Within DFT (PBEsol), Ti₄Cr₂AlC₅ (P6₃/mmc) is found to have an atomic volume of 10.3 Å^3/atom.
Sc₂Re (P-3m1) was studied in r2SCAN meta-GGA, where its atomic volume equals 21.1 Å^3/atom.
Within r2SCAN+rVV10, SrSn₂O₅ (Pnma) is found to have an atomic volume of 12.9 Å^3/atom.
Er₈Mn₃Mo₅O₂₈ (C2) was studied in r2SCAN+U, where its atomic volume equals 12.1 Å^3/atom.
In₃P (Cmc2₁) (nonmagnetic calculation) was studied in r2SCAN+rVV10, where its atomic volume equals 26.4 Å^3/atom.
Within r2SCAN meta-GGA, Ga₂TaO₅ (Cc) (nonmagnetic calculation) is found to have an atomic volume of 11.8 Å^3/atom.
Cr(OH)Cl2·H2O (I41) was studied in r2SCAN+U, where its atomic volume equals 15.6 Å^3/atom.
Within r2SCAN meta-GGA, SmAgUO₅ (P-1) is found to have an atomic volume of 15.0 Å^3/atom.
Within r2SCAN+rVV10, HoGaBr₆ (C2/c) is found to have an atomic volume of 35.6 Å^3/atom.
Within r2SCAN+rVV10, In2Sn2S5 (C2/m) is found to have an atomic volume of 22.6 Å^3/atom.
Within r2SCAN+rVV10, Y₂PtP₂S (P-3) is found to have an atomic volume of 19.9 Å^3/atom.
Within r2SCAN+rVV10, TeSO (P-62m) is found to have an atomic volume of 23.8 Å^3/atom.
Within r2SCAN+rVV10, ErYSeO₆ (P2₁2₁2₁) is found to have an atomic volume of 12.1 Å^3/atom.
LuVBi₂ (P2₁/m) was studied in r2SCAN+rVV10, where its atomic volume equals 26.9 Å^3/atom.
Within r2SCAN meta-GGA, Ta₂NbCo₉ (P-3m1) is found to have an atomic volume of 11.9 Å^3/atom.
Within r2SCAN meta-GGA, LiMn₂SbN (P4/mmm) is found to have an atomic volume of 14.0 Å^3/atom.
Within r2SCAN meta-GGA, Cs₂NbVS₅ (Cm) is found to have an atomic volume of 30.8 Å^3/atom.
Within r2SCAN meta-GGA, Na₂TcPb (R3m) is found to have an atomic volume of 25.8 Å^3/atom.
SrFeAlGe₂ (P3m1) was studied in r2SCAN meta-GGA, where its atomic volume equals 22.4 Å^3/atom.
Experiment gives SrCO3 (Pnma) a volume of 12.84 Å³/atom (diffraction). strontium carbonate (P-62m) was studied in r2SCAN meta-GGA, where its atomic volume equals 12.7 Å^3/atom.
HfOsB2 (Pnma) was studied in r2SCAN meta-GGA, where its atomic volume equals 11.4 Å^3/atom.
Within r2SCAN+rVV10, InBS₃ (Cc) is found to have an atomic volume of 20.4 Å^3/atom.
ScMo₂N₃ (Fdd2) was studied in r2SCAN meta-GGA, where its atomic volume equals 10.4 Å^3/atom.
Within r2SCAN meta-GGA, MnBeSi (Cmcm) (nonmagnetic calculation) is found to have an atomic volume of 9.9 Å^3/atom.
Within r2SCAN meta-GGA, CuSc₂O₄ (P2₁/c) is found to have an atomic volume of 11.1 Å^3/atom.
Within r2SCAN meta-GGA, Ge₂MoO₇ (I2₁2₁2₁) is found to have an atomic volume of 15.3 Å^3/atom.
Within r2SCAN meta-GGA, Na₂PtZrO₅ (Pnma) is found to have an atomic volume of 14.2 Å^3/atom.
Within r2SCAN meta-GGA, LaGe₃N₅ (P2₁2₁2₁) is found to have an atomic volume of 13.5 Å^3/atom.
Within r2SCAN meta-GGA, Ti₄CoIr (I4₁/amd) is found to have an atomic volume of 15.0 Å^3/atom.
When LaB3O6 (C2/c) is measured, the volume is 10.53 Å³/atom (diffraction). Within r2SCAN meta-GGA, alpha-lanthanum metaborate is found to have an atomic volume of 10.6 Å^3/atom.
Within r2SCAN meta-GGA, MgCrN₂ (R-3m) is found to have an atomic volume of 9.2 Å^3/atom.
PtTiF7 (P-1) was studied in r2SCAN+rVV10, where its atomic volume equals 13.4 Å^3/atom.